RbSbB2O6 (Cc): theory against experiment

Volume
- experiment: 12.67 Å³/atom (293 K, diffraction)
- calculated, r2SCAN meta-GGA: 12.82 Å³/atom
- calculated, DFT (PBE): 13.43 Å³/atom